First-principles data

Li2GeWTe6 [R3, rhombohedral] by GGA-PBEsol -> volume 25.7 Å³ per atom
Cu3Au-type TiPt3, -0.5% biaxial strain parallel to (110) by GGA-PBEsol -> volume 14.7 Å³ per atom [experiment: unstrained TiPt3 (Pm-3m): volume = 14.80 Å³/atom (diffraction)]
ordered Ga0.6Al0.4P0.2As0.8 [R3m, rhombohedral], -1% axial strain in the [0001] direction by GGA-PBE -> volume 22.9 Å³ per atom
barium antimonate [P-31m, trigonal] by PW91 -> volume 16.7 Å³ per atom [experiment: volume = 15.59 Å³/atom (294 K, diffraction)]
KLaSiS4 [P21/m, monoclinic] by MACE-MPA-0 (machine-learned potential) -> volume 26.8 Å³ per atom
anti-CdI2-type Ti2O [P-3m1], +1.5% biaxial strain in the (0001) plane by GGA-PBEsol -> volume 12.1 Å³ per atom
CdNi2O4 [Fd-3m, cubic] by GGA-PBEsol -> volume 10.8 Å³ per atom
TaMo3 [Immm, orthorhombic] by EAM (force field) -> volume 16.1 Å³ per atom
Mn3InC [Pm-3m, cubic], ferromagnetic by GGA-PBEsol -> volume 11.6 Å³ per atom
Pb2NbZrO6 [P4/mmm, tetragonal] by GGA-PBEsol -> volume 13.7 Å³ per atom
K2NiF4-type Sr2MoO4, at 6 GPa by GGA-PBEsol -> volume 13.3 Å³ per atom
ferroelectric lithium tantalate, +1.2% biaxial strain parallel to (11-20) by GGA-PBEsol -> volume 10.7 Å³ per atom [experiment: unstrained LiTaO3 (R3c): volume = 10.57 Å³/atom (293 K, diffraction)]
SOD-magnesium oxide by rigid-ion Morse (force field) -> volume 15.0 Å³ per atom [experiment: MgO (Fm-3m): volume = 9.44 Å³/atom (diffraction)]
Sr3SnTi2O9 [P4/mmm, tetragonal] by rigid-ion Morse (force field) -> volume 12.5 Å³ per atom
vacancy-ordered double perovskite cesium hafnium iodide, +1% biaxial strain parallel to (110) by PET-OMAD-S (machine-learned potential) -> volume 42.9 Å³ per atom [experiment: unstrained Cs2HfI6 (Fm-3m): volume = 43.46 Å³/atom (diffraction)]
ordered Hg0.6Zn0.4Se0.2Te0.8 [R3m, rhombohedral], -1% biaxial strain parallel to (0001) by Stillinger-Weber (force field) -> volume 29.8 Å³ per atom